Computed values

PW91 gives Hg2BiI (mercury bismuth iodide) (R3m) (remark: doubtful: it includes the strain energy of another functional's geometry) a formation energy of -0.13 eV/atom. rev-vdW-DF2 predicts that 2H-MoTe2 has a formation energy of -0.26 eV/atom. As measured, MoTe2 (P21/m) has a formation enthalpy of -84 kJ/mol (powder, 298.15 K, quoted from O'Hare and Hope). SevenNet-l3i5 (machine-learned potential) gives cubic SrTiO3 a formation energy of -3.14 eV/atom. When it is measured, the formation enthalpy is -400.9 kcal/mol (298 K). MACE-MPA-0 (machine-learned potential) gives Ru5GeSi2 (P2/m) a formation energy of -0.35 eV/atom. PBE gives NiSi (P63/mmc) a formation energy of -0.02 eV/atom. Experiment gives NiSi (Pnma) a formation enthalpy of -20.6 kcal/mol (298 K). PBE gives SrZrSb2 (R-3m) a formation energy of -0.83 eV/atom. PW91 predicts that Sn2SSe (R-3m) has a formation energy of -0.50 eV/atom. AM05 predicts that TaWPt2Te8 (tantalum tungsten platinum telluride) (P2/m) has a formation energy of -0.05 eV/atom. PBEsol gives Ta2HfSi6 (tantalum hafnium silicide) (C222) a formation energy of -0.60 eV/atom. SevenNet-0 (machine-learned potential) predicts that the Cd-Y-Pd compound CdYPd (P-62m) has a formation energy of -0.71 eV/atom. AM05 gives SrAg5 (P6/mmm) a formation energy of -0.18 eV/atom. PBEsol gives In5Ga2Sb7 (indium gallium antimonide) (R3m) a formation energy of -0.07 eV/atom. PBE+U gives Sr4MnOsO8 (strontium manganese osmium oxide) (Cmmm) a formation energy of -2.63 eV/atom. PBEsol gives ZrNbSi4 (zirconium niobium silicide) (F222) a formation energy of -0.66 eV/atom. PBE predicts that Li3SbTe4 (Pm-3m) (remark: doubtful: it includes the strain energy of another functional's geometry) has a formation energy of -0.28 eV/atom. r2SCAN predicts that cubic perovskite YAlO3 has a formation energy of -3.53 eV/atom. Measurements on YAlO3 (perovskite, Pnma) find a formation enthalpy of -1813.4 kJ/mol (298 K). LAK predicts that Mg3Al2S6 (magnesium aluminum sulfide) (R3) (remark: doubtful: it includes the strain energy of another functional's geometry) has a formation energy of -1.51 eV/atom. PBEsol gives SiCoGe (P-62m) a formation energy of 0.17 eV/atom. PBEsol predicts that the Re-Fe-Pt compound ReFePt2 (Pmmm) (remark: not the ground state; doubtful: it includes the strain energy of another functional's geometry) has a formation energy of -0.05 eV/atom. rVV10 predicts that Mo4Se3Te5 (Pm) has a formation energy of -0.27 eV/atom. PBEsol gives In6P4SbAs (Pm) a formation energy of -0.15 eV/atom. PBE gives Mn2NbMoO8 (manganese niobium molybdenum oxide) (Pm) a formation energy of -2.01 eV/atom. r2SCAN predicts that PbSiCSn (P3m1) (remark: doubtful: it includes the strain energy of another functional's geometry) has a formation energy of 0.43 eV/atom. PBEsol gives the Pd-Cu-Sn compound PdCu5Sn6 (P-3m1) a formation energy of -0.16 eV/atom.